hybrid DFT (HSE06) run on Ba7Ir6O19 (space group C2/m, No. 12) finished: computed bandgap = 1.09 eV
G0W0 with spin-orbit coupling run on AgCd2InS4 (space group Cm, No. 8) finished: computed bandgap = 1.30 eV
hybrid DFT (HSE06) run on Sr4Ti5Si4O22 (space group C2/m, No. 12) finished: computed bandgap = 3.58 eV
hybrid DFT (HSE06) run on Cu16Cd8ZrSn7Te32 (space group I-42m, No. 121) finished: computed bandgap = 0.81 eV
hybrid DFT (HSE06) run on brannerite-type zinc metavanadate (space group C2/m, No. 12) finished: computed bandgap = 3.82 eV; vs experiment: band gap = 2.09 eV (powder, diffuse reflectance)
DFT (r2SCAN) run on Ca6ZnHf(BO3)6 (space group R-3, No. 148), ISPIN = 1 finished: computed bandgap = 5.51 eV
hybrid DFT (HSE06) run on Ge3TeSe2 (space group P3m1, No. 156) finished: computed bandgap = 0.65 eV
hybrid DFT (HSE06) run on RbAlSi3O8 (space group P-1) finished: computed bandgap = 6.83 eV
r²SCAN+rVV10 run on CsTbZnSe3 (space group Cmcm, No. 63) (remark: 4f levels left out) finished: computed bandgap = 2.50 eV
hybrid DFT (HSE06) run on Ba3H5I (space group Cmcm, No. 63) finished: computed bandgap = 3.46 eV
DFT (r2SCAN) run on LiCo2Ge (space group Fm-3m, No. 225) finished: computed bandgap = 0.00 eV
hybrid DFT (HSE06) run on Sr3In2O6 (space group I4/mmm, No. 139) finished: computed bandgap = 2.23 eV
hybrid DFT (HSE06) run on V2O3(SO4)2 (space group C2/c, No. 15) finished: computed bandgap = 3.52 eV
r²SCANh run on LiLaBi2 (space group P4/nmm, No. 129) finished: computed bandgap = 0.00 eV
hybrid DFT (HSE06) run on Cu2ZnSnSe2S2 (space group C2, No. 5) finished: computed bandgap = 0.88 eV
r²SCANh run on Ag2Al2SeS3 (space group C2, No. 5) finished: computed bandgap = 2.97 eV
hybrid DFT (HSE06) run on Ba8ZrTi7O24 (space group I4mm, No. 107) finished: computed bandgap = 3.34 eV
hybrid DFT (HSE06) run on YBiO3 (space group R3c, No. 161) finished: computed bandgap = 4.25 eV; vs experiment: YBiO3 (defective fluorite-type cubic, Fm-3m): smallest direct gap = 3.6 eV (film, spectroscopic ellipsometry and optical transmission)
DFT (r2SCAN) run on NaPd3B (space group P6/mmm) finished: computed bandgap = 0.00 eV
hybrid DFT (HSE06) run on KLiS (space group P4/nmm) finished: computed bandgap = 4.26 eV
hybrid DFT (HSE06) run on Cs2SnO3 (space group Cmcm) finished: computed bandgap = 4.19 eV
HSE06+D3 run on CdAl4As4Se (space group R3m, No. 160) finished: computed bandgap = 2.18 eV
hybrid DFT (HSE06) run on strontium trisulfide (SrS3) (space group Pc, No. 7) finished: computed bandgap = 2.28 eV
hybrid DFT (HSE06) run on CuPt-type InGaP2 finished: computed bandgap = 1.54 eV; vs experiment: band gap = 1.8 eV (CuPt-ordered, 298 K, spontaneously ordered sample, approximate value)